At the DFT-r2SCAN level, BaCaV₂O₇ (#71) shows a largest spin moment on one atom of 0.000 μB. At the DFT-PBE level, K₂CuBiBr₆ (#225) (at p = 1 GPa) shows a lowest optical phonon at the zone centre (negative if imaginary) of -42.57 cm⁻¹. According to DFT (LDA), RuIr₂ (#38) has a density of 19.59 g/cm³, a mean distance to the nearest neighbour of 2.663 Å, a lattice constant a of 4.325 Å, a lattice constant b of 2.707 Å, a lattice constant c of 14.06 Å and a mean distance from the Ir site to its 12 nearest neighbours of 2.690 Å. At the B3LYP level, PbZn₄Se₅ (#160) shows a computed smallest direct gap of 2.191 eV. According to DFT-PBE, TaVMo (#156) has a formation energy of -0.1 eV per atom. At the DFT-PBEsol level, diruthenium phosphide (#62) (-1% equibiaxial strain in (001)) shows a density of states within about 0.4 eV of the Fermi level of 0.866 states/eV per atom, an energy relative to the unstrained cell of 2.584 meV/atom and a mean in-plane stress, positive in tension of -3.558 GPa. According to PET-OMAD-S (machine-learned potential), Re2S3Se (P3m1) (remark: doubtful: it includes the strain energy of another functional's geometry) has a formation energy of -0.3 eV per atom. According to LAK, Sn₅Si₃ (#156) (-0.75% equibiaxial strain in (0001)) has a density of states within about 0.2 eV of the Fermi level of 0.123 states/eV per atom. At the DFT-PBEsol level, TiTa₂CN₂ (#187) (remark: doubtful) shows a density of states within about 0.2 eV of the Fermi level of 0.583 states/eV per atom and a largest spin moment on one atom of 0.429 μB. According to DFT-PBE, MnFe₂Co (#10) (-1% equibiaxial strain in (001)) has a longest distance from Fe to its first shell of neighbours of 2.480 Å and a strain normal to the (001) plane of 0.805 %. At the HSE06@PBE level, KAuO2 (Cmcm) shows a computed smallest direct gap of 3.648 eV. At the DFT-PBE level, Rb₂PbSeSO₆ (#166) (at the lattice parameters of Rb₂CdSeSO₆) (remark: doubtful) shows a hole mass (harmonic mean over directions) of 4.901 m_e. When Fe3Sn (P63/mmc) is measured, the volume is 13.98 Å³/atom (diffraction). According to DFT-PBE, Fe3Sn (Fm-3m) (no spin) has a volume of 13 Å³ per atom. At the r²SCAN+D3(BJ) level, HfTi3S8 (Cm) shows a hole mass (harmonic mean over directions) of 0.920 m_e. According to optB88-vdW, In₂Ga₂N₃As (#156) (remark: doubtful: it includes the strain energy of another functional's geometry) has a formation energy of -0.2 eV per atom. At the DFT-PBEsol level, orthorhombic barium orthosilicate (+1.5% equibiaxial strain in (010)) shows an energy relative to the unstrained cell of 2.852 meV/atom and a mean in-plane stress, positive in tension of 2.115 GPa.